Q: What does HSE06 give for a (010)-oriented ZnTiO3 surface (Cmc2_1, orthorhombic) (slab thickness = 6.8 Å)?
A: The surface energy is 0.44 J/m².

Q: What does r²SCAN give for Zr substituting for Cu in chalcopyrite CuInS2 (I-42d) (1 in 8) (remark: doubtful: the moment doesn't fit the electron count, so bands are partly filled on this k-mesh)?
A: The calculated widest gap near the Fermi level is 0.256 eV and the calculated gap between filled and empty levels is 0.000 eV.
In the lab, undoped CuInS2 (I-42d) shows a band gap of 1.56 eV (powder, optical transmission).

Task: estimate the r²SCAN result for Nb on the vanadium site in zircon ScVO4 (1 of 6 replaced) (remark: doubtful).
Answer: substitution energy -0.15 eV

Q: What does HSE06@PBE give for the (11-20) surface of MgPbSSe (P-6m2) (7.9 Å film)?
A: The ionization energy is 5.65 eV.

Q: What does r²SCAN give for Sb on the P site (next to 3 Nb and 3 Ta) in Ta2Nb4As3P3 (C2, monoclinic) (1 of 9 replaced)?
A: The lattice constant a is 4.830 Å, the lattice constant b is 11.66 Å, the lattice constant c is 7.617 Å, the mean distance from the doped site to its 6 nearest neighbours is 2.699 Å and the change in volume per atom is 1.810 %.

Task: estimate the r²SCAN+SOC result for Zn on the Al site (site 1 of 3) in InAl5 (P4/mmm, tetragonal) (1 of 20 replaced) (remark: doubtful: the k-mesh, or the interpolation on it, may be too coarse).
Answer: substitution energy 0.16 eV

Task: estimate the PBEsol+D3(BJ) result for a (100)-oriented AgCu2Al surface (Pmmn, orthorhombic) (slab thickness = 12.9 Å) (remark: doubtful: it includes the strain energy of another functional's geometry).
Answer: surface energy 2.17 J/m²

Task: estimate the r²SCAN result for P on the N site (next to 6 Ti) in Ti4NbCN4 (R-3m, rhombohedral) (dopant: P, 25%).
Answer: lattice constant a 3.100 Å, lattice constant c 39.50 Å, mean distance from the doped site to its 6 nearest neighbours 2.523 Å and change in volume per atom 11.15 %

Q: What does HSE06 give for ordered ZrSe0.25S0.75 (I4mm, tetragonal) (remark: doubtful: it includes the strain energy of another functional's geometry)?
A: The energy of mixing from ZrS and ZrSe in the P4/nmm structure is 12.95 meV/atom.

Q: What does DD-r²SCANH give for As substituting for S (next to 2 Cd and 2 Zn) in CdZn3S2Se2 (Amm2) (25% As) (remark: doubtful: the run may have ended in a false, metastable or unconverged electronic or spin state)?
A: The calculated widest gap near the Fermi level is 1.409 eV, the net spin moment of the cell is 0.037 μB and the largest spin moment on one atom is 0.011 μB.

Q: What does r²SCAN give for Pb substituting for Y (site 1 of 2) in cubic Y2O3 (Ia-3) (1 in 16)?
A: The lattice constant a is 10.64 Å, the mean distance from the doped site to its 6 nearest neighbours is 2.372 Å and the change in volume per atom is 0.771 %.

Task: estimate the r²SCAN result for neutral interstitial O in MgScNi (P4/mmm, tetragonal) (24-atom supercell, referenced to the pure elements).
Answer: formation energy -4.40 eV

Task: estimate the PET-MAD-S 1.6 (machine-learned potential) result for Sn on the Sb site in Ti10Al3Sb3 (P-62m, hexagonal) (1 of 6 replaced).
Answer: substitution energy 0.64 eV

Task: estimate the PET-MAD-S 1.6 (machine-learned potential) result for a neutral Mo vacancy (site 2 of 3) in Hf2Ta3Mo3C8 (P1, triclinic) (32-atom supercell, referenced to the pure elements).
Answer: formation energy 2.59 eV

Q: What does PBEsol give for Ga4Al2NP5 (P3m1)?
A: The lattice constant a is 3.747 Å and the lattice constant c is 18.51 Å.

Q: What does PBEsol give for a (11-20)-oriented YZrB4 surface (P6/mmm, hexagonal) (slab thickness = 9.6 Å)?
A: The surface energy is 3.10 J/m².